With GW (G₀W₀@PBE), we obtain for 4H-tin disulfide a calculated band gap of 1.95 eV. Experiment gives SnS2 (P63mc) a band gap of 2.22 eV (4-layer polytype, optical absorption).
Calculations on Sn3ZrS8 (C2/m) (+0.5% uniaxial strain along [010]) with MACE-MPA-0+D3(BJ) (machine-learned potential) yield a volume of 22.2 Å³/atom.
Calculations on InCrScC (P-6m2) with PET-OMat-S (machine-learned potential) yield an elastic constant C44 of 53.83 GPa.
With r2SCAN, we obtain for Pd3Fe2Mn (P2/m) (on the lattice of MnFe2Ni3) a calculated band gap of 0.00 eV.
With PBEsol, we obtain for NbTaCSi (Pmm2) a formation energy of -0.22 eV/atom.
With PBEsol, we obtain for MgZnO2 (Cm) (Cm order with 50% unlike pairs) a volume of 11.9 Å³/atom.
Calculations on In2NP (P3m1) with MACE-MPA-0 (machine-learned potential) yield an elastic constant C44 of 21.49 GPa, a Poisson's ratio (Hill average) of 0.344, a Vickers hardness (empirical estimate) of 4.351 GPa, a longitudinal speed of sound in a polycrystal of 4.675 km/s, a transverse speed of sound in a polycrystal of 2.282 km/s and an elastic Debye temperature of 278.4 K.
With PET-OMAD-S (machine-learned potential), we obtain for Al2GaInO6 (R3) (-2% uniaxial strain along [0001]) a volume of 9.7 Å³/atom.
With r2SCAN, we obtain for a sheet of HfZrS2Se2 an electron affinity of 5.23 eV.
With r2SCAN, we obtain for NaRbH2O2 (Pm) (+3% biaxial strain in the (001) plane) a calculated smallest direct gap of 3.108 eV.
With GW (G₀W₀@PBE), we obtain for ScInNP (P3m1) (+2.25% biaxial strain in the (0001) plane) a calculated smallest direct gap of 2.085 eV.
With r2SCAN, we obtain for Ti3Hf (Imm2) (+1.2% uniaxial strain along [100]) a density of states within about 0.2 eV of the Fermi level of 0.907 states/eV per atom and a mean Fermi velocity of 3.047 10⁵ m/s.